Simulation summary

formula & symmetry & method & atomic volume [Å3/atom] & measured \\
\hline
Hf$_{2}$ZrSe$_{6}$ & C2/m, No. 12 & PBE+D3(BJ) & 24 & - \\
beta-TaNO & P21/c & SevenNet-l3i5 (machine-learned potential) & 11 & volume 10.76 Å³/atom (diffraction) \\